First-principles data

When B2 LiMg (space group Pm-3m) is calculated with r2SCAN+D3(BJ), the volume is 19.6 Å³ per atom.

We ran PET-OMAD-S (machine-learned potential) on Ga₅AlN₅P (space group P3m1) (+1.5% biaxial strain parallel to (0001)) and found that its volume is 12.7 Å³ per atom.

We ran vdW-DF-cx on Ta₂VMn (space group P2/m) (+2% biaxial strain parallel to (001)) and found that its volume is 15.2 Å³ per atom.

We ran PBE on Cs2AgSbI6 (space group P4/mmm) (at 4 GPa) and found that its volume is 38.5 Å³ per atom.

When TiW (space group Cmmm) (uniaxially strained by +1.5% along [010]) is calculated with EAM (force field), the volume is 16.9 Å³ per atom.

When GdAgOSe (space group I4₁md) is calculated with MACE-MPA-0+D3(BJ) (machine-learned potential), the volume is 19.2 Å³ per atom.

When Pb2ZrTaO6 (space group P4/mmm) (-0.75% biaxial strain in the (001) plane) is calculated with WC, the volume is 13.7 Å³ per atom.

We ran PET-MAD-S 1.6 (machine-learned potential) on NaAuS₂ (space group I4₁/amd) and found that its volume is 19.7 Å³ per atom.

When Co4B3 (space group C2/c) is calculated with SevenNet-0 (machine-learned potential), the volume is 8.3 Å³ per atom.

We ran PET-MAD-S 1.6 (machine-learned potential) on NiAs-type SnCu (uniaxially strained by +0.5% along [0001]) and found that its volume is 18.7 Å³ per atom. Measurements on unstrained SnCu (P63/mmc) find a volume of 19.33 Å³/atom (diffraction).

We ran r2SCAN on Co₃S₄ (space group Fd3̄m) and found that its volume is 14.1 Å³ per atom. Measurements on it find a volume of 14.84 Å³/atom (diffraction).

When alpha-cristobalite GeO₂ (space group P4₁2₁2) is calculated with MACE-MPA-0 (machine-learned potential), the volume is 16.1 Å³ per atom. In the lab, GeO2 (P42/mnm) shows a volume of 9.23 Å³/atom (diffraction).